{"compound": "Nb₆MnMg", "space_group": "Pm3̄, no. 200", "system": "under uniaxial strain of -2.4% in the [111] direction, other dimensions fixed", "method": "LDA (VWN)", "density of states N(E) averaged over approximately E_F ± 0.2 eV [states/eV per atom]": 0.737}
{"compound": "CaSnS₂", "space_group": "P4/nmm, no. 129", "system": "Pmn2₁ symmetry before optimization", "method": "vdW-DF-cx", "B_0 [GPa]": 58}
{"compound": "fcc Ar", "space_group": "Fm3̄m, no. 225", "method": "PBEsol+D3(BJ)", "calculated smallest direct gap [eV]": 8.590, "measured": "band gap = 14.16 eV (solid, 4.2 K, exciton absorption series limit)"}
{"compound": "Na₂MoF₆", "space_group": "P3̄1m, no. 162", "method": "DFT (LDA)", "calculated band gap [eV]": 0.0}
{"compound": "La2FePdGe4", "space_group": "Amm2", "system": "spins ferromagnetic", "method": "DFT-r2SCAN", "calculated band gap [eV]": 0.0}
{"compound": "Nb₂Sn₃SSe₉", "space_group": "P3m1, no. 156", "system": "biaxial ε_∥ = +3%, (0001) plane", "method": "DFT-r2SCAN", "density of states N(E) averaged over approximately E_F ± 0.4 eV [states/eV per atom]": 0.332}
{"compound": "Ba₂LaCoO₆", "space_group": "Fm3̄m, no. 225", "system": "biaxial ε_∥ = +2%, (001) plane", "method": "GAM", "remark": "doubtful: this method may have relaxed the cell to another structure than the given one", "density of states N(E) averaged over approximately E_F ± 0.2 eV [states/eV per atom]": 0.517, "spin polarization P close to the Fermi level [%]": -92.06, "strain energy [meV/atom]": 1.872, "average in-plane stress (tensile positive) [GPa]": 1.600}
{"compound": "Ag₂MnGeSe₄", "space_group": "I4̄2m, no. 121", "method": "DFT (LDA)", "net magnetization [μB per atom]": 0.6}
{"compound": "Mg₂Ga", "space_group": "C2/m, no. 12", "method": "DFT-PBEsol", "density of states N(E) averaged over approximately E_F ± 0.2 eV [states/eV per atom]": 0.351, "E − E(P6̄2c) [meV/atom]": 60.62}
{"compound": "TiSnS₄", "space_group": "P4̄m2, no. 115", "method": "DFT-PBEsol", "remark": "doubtful: the gap is so narrow that the bands may be inverted", "conduction-band effective mass [m₀]": 0.40}
{"compound": "Ti₃Pd₅", "space_group": "P4/mmm, no. 123", "system": "uniaxially strained by -2.4% along [100]", "method": "HSE03", "volume per atom [A^3/atom]": 15}
{"compound": "TiGe", "space_group": "P6₃/mmc, no. 194", "method": "DFT-PBEsol", "softest optical mode frequency at q = 0 (negative if unstable) [cm⁻¹]": 105.0}
{"compound": "fluorite-type PtSn₂", "system": "biaxial ε_∥ = -1.5%, (111) plane", "method": "DFT-r2SCAN", "unit-cell edge length a [angstrom]": 6.463, "calculated density [g/cm^3]": 10.65, "average nearest-neighbor distance ⟨d_NN⟩ [angstrom]": 2.785, "minimum first-shell distance around Pt [angstrom]": 2.785, "longest Pt bond length in the first coordination shell [angstrom]": 2.839, "ε_⊥ (normal to the (111) plane) [%]": 1.997, "measured": "unstrained PtSn2 (fluorite type, Fm-3m): a = 6.425 Å"}
{"compound": "Co5Pt4", "space_group": "I4/mmm", "method": "PET-OMat-S (machine-learned potential)", "volume per atom [A^3/atom]": 13}
{"compound": "C₂₄H₁₆", "space_group": "P2₁, no. 4", "system": "at 4 GPa", "method": "rVV10", "unit-cell edge length a [angstrom]": 5.864, "b-axis lattice constant [angstrom]": 6.543, "unit-cell edge length c [angstrom]": 16.27, "calculated density [g/cm^3]": 1.625, "average nearest-neighbor distance ⟨d_NN⟩ [angstrom]": 1.149, "minimum first-shell distance around H [angstrom]": 1.083, "measured": "C24H16 (P21): a = 6.157, b = 7.252, c = 16.757 Å (single crystal, single-crystal X-ray diffraction, on the paper's own axes)"}
{"compound": "ordered PuAs₀.₇₅P₀.₂₅", "space_group": "Pm3̄m, no. 221", "method": "DFT-PBEsol", "volume per atom [A^3/atom]": 23}
{"compound": "MgAu₂F₁₂", "space_group": "P4̄m2, no. 115", "system": "at 0.5 GPa", "method": "r2SCAN+D3(BJ)", "volume per atom [A^3/atom]": 15}
{"compound": "ordered In₀.₈Al₀.₂P₀.₈Sb₀.₂", "space_group": "Imm2, no. 44", "system": "biaxial ε_∥ = -1.5%, (001) plane", "method": "DFT-PBEsol", "strong-absorption onset (α = 10 μm⁻¹) [eV]": 2.020, "optical reflectivity at a wavelength of 589 nm [%]": 36.93, "real refractive index (589 nm)": 4.023, "real refractive index (193 nm)": 1.020, "imaginary refractive index (193 nm)": 2.381}
{"compound": "AgCuAu₂Sn₂", "space_group": "Immm, no. 71", "method": "AM05", "density of states N(E) averaged over approximately E_F ± 0.2 eV [states/eV per atom]": 0.335}
{"compound": "C₃H₃BrN₂S₃", "space_group": "P2₁/m, no. 11", "system": "biaxial ε_∥ = -0.5%, (001) plane", "method": "rVV10", "volume per atom [A^3/atom]": 16}
{"compound": "Hf₃S₄SeTe", "space_group": "P3m1, no. 156", "system": "+1.6% equibiaxial strain in (0001), other strain components zero", "method": "HSE06+D3(BJ)", "calculated band gap [eV]": 0.0}
{"compound": "Zr₂TiCo₃Cu₆", "space_group": "Fmmm, no. 69", "system": "biaxial ε_∥ = +1.6%, (001) plane", "method": "DFT-HSE06", "volume per atom [A^3/atom]": 13}
{"compound": "Y₃Al₃In₂N₈", "space_group": "P2/m, no. 10", "method": "DFT-HSE06", "calculated density [g/cm^3]": 5.921, "average nearest-neighbor distance ⟨d_NN⟩ [angstrom]": 2.103, "unit-cell edge length a [angstrom]": 5.610, "b-axis lattice constant [angstrom]": 3.227, "unit-cell edge length c [angstrom]": 10.79, "interaxial angle β in the conventional cell [deg]": 98.36}
{"compound": "LuPd₂Sb", "space_group": "Fm3̄m, no. 225", "method": "mBEEF", "density of states N(E) averaged over approximately E_F ± 0.2 eV [states/eV per atom]": 0.263, "average v_F [10⁵ m/s]": 6.029}